MgBe2As2 (space group P-3m1, trigonal)
functional: vdW-DF-cx
mean atomic volume: 16 A^3/atom

ordered Ge0.125Si0.875 (space group Pmm2, orthorhombic), +4.5% [100]/[010] shear strain
functional: Tersoff (force field)
energy difference ΔE with respect to the unstrained lattice: 4.567 meV/atom
tangential stress: 1.595 GPa

MgGeTi2O6 (space group R3, rhombohedral)
functional: MACE-MPA-0 (machine-learned potential)
ΔEf: -2.7 eV per atom

HfTaN2 (space group Amm2, orthorhombic), +3% uniaxial strain parallel to [001]
functional: PW91
average DOS within approximately ±0.4 eV of the Fermi level: 0.314 states/eV per atom

TaNb2C3 (space group Cm, monoclinic)
functional: PET-MAD-S 1.6 (machine-learned potential)
ΔEf: -0.3 eV per atom

Ag2Se (silver selenide) (space group I4/mmm, tetragonal)
functional: PBE
mean atomic volume: 22 A^3/atom
measured: Ag2Se (P212121): volume 19.80 Å³/atom (diffraction)

Li2ZrF6 (lithium hexafluorozirconate) (space group P-31m, trigonal), ε_biax = +1% in the (0001) plane
functional: PBE0@PBE
theoretical energy band gap: 10.3 eV

Sc2InGa3N6 (space group P31m, trigonal)
functional: PET-OMat-S (machine-learned potential)
single-crystal elastic constant C44: 51.85 GPa
Poisson's ratio (Hill): 0.306
polycrystalline P-wave velocity: 6.605 km s⁻¹
polycrystalline transverse sound velocity: 3.492 km s⁻¹
Debye temperature from elastic wave velocities: 488.6 K

PbO (lead(II) oxide), 2D form
functional: rVV10
theoretical smallest direct gap: 2.391 eV

W3VS8 (space group Imm2, orthorhombic), +1% uniaxial strain parallel to [100]
functional: GFN1-xTB (tight binding)
average DOS within approximately ±0.4 eV of the Fermi level: 0.392 states/eV per atom
energy difference ΔE with respect to the unstrained lattice: 0.944 meV/atom
uniaxial stress (tension positive): 1.616 GPa

MgAl2 (space group P-3m1, trigonal), in the unit cell of CdAl2
functional: PBEsol
lowest ω_opt(Γ) (< 0 if imaginary): 116.8 1/cm

Ag2InSbO5 (space group P4mm, tetragonal)
functional: PW91
average DOS within approximately ±0.2 eV of the Fermi level: 0.588 states/eV per atom

ordered Sn0.125Si0.875 (space group R3m, rhombohedral), ε_biax = -2% in the (0001) plane
functional: PBE
strain component in the direction normal to (0001): 0.992 %

MnNi3 (space group P4/mmm, tetragonal)
functional: PBE
remark: doubtful
average DOS within approximately ±0.4 eV of the Fermi level: 1.381 states/eV per atom

Ba2ZrTiO6 (space group Fm-3m, cubic)
functional: PBEsol
effective mass of electrons: 0.59 m_0

GeScSbSe4 (space group I-4m2, tetragonal), -2.4% uniaxial strain parallel to [001]
functional: r2SCAN
energy difference ΔE with respect to the unstrained lattice: 5.953 meV/atom
uniaxial stress (tension positive): -3.332 GPa

CaSrRu2O6 (space group Imm2, orthorhombic)
functional: r2SCAN
net spin moment: 0.4 μ_B/atom

SnGeS3Se (space group P1, triclinic)
functional: rSCAN
effective mass of electrons: 0.38 m_0

AlCu (space group R-3m, rhombohedral), -1.2% uniaxial strain parallel to [0001]
functional: PBEsol
lowest ω_opt(Γ) (< 0 if imaginary): 177.5 1/cm

δ-tantalum nitride (space group Fm-3m, cubic)
functional: SCAN
bulk modulus B: 362 GPa
measured: TaN (phase not stated): bulk modulus 288 GPa

KTaO3 (potassium tantalate) (space group Cmcm, orthorhombic)
functional: PBE
theoretical density: 4.323 g cm⁻³
mean nearest-neighbor separation: 2.044 Å
a: 7.814 Å
unit-cell edge length b: 9.063 Å
c-axis length: 5.816 Å
average distance from the K site to its 4 nearest neighbors: 2.629 Å
measured: KTaO3 (cubic perovskite, Pm-3m): density 7.012 g/cm³

Sn2TiGeS4Se4 (space group C2, monoclinic)
functional: PBEsol
mean atomic volume: 27 A^3/atom

Pb3Sn3S5Se (space group Cm, monoclinic), -4.5% biaxial strain in (001), no Poisson relaxation
functional: PBEsol
remark: doubtful: the cells may differ in a second way, such as a distortion that only some of them made, so their differences needn't come from the stated change
energy difference ΔE with respect to the unstrained lattice: 51.26 meV/atom

HfTaMoC3 (space group P-3m1, trigonal), ordered P-3m1 structure with 0% unlike-atom pairs
functional: PBEsol+SOC
average DOS within approximately ±0.4 eV of the Fermi level: 0.360 states/eV per atom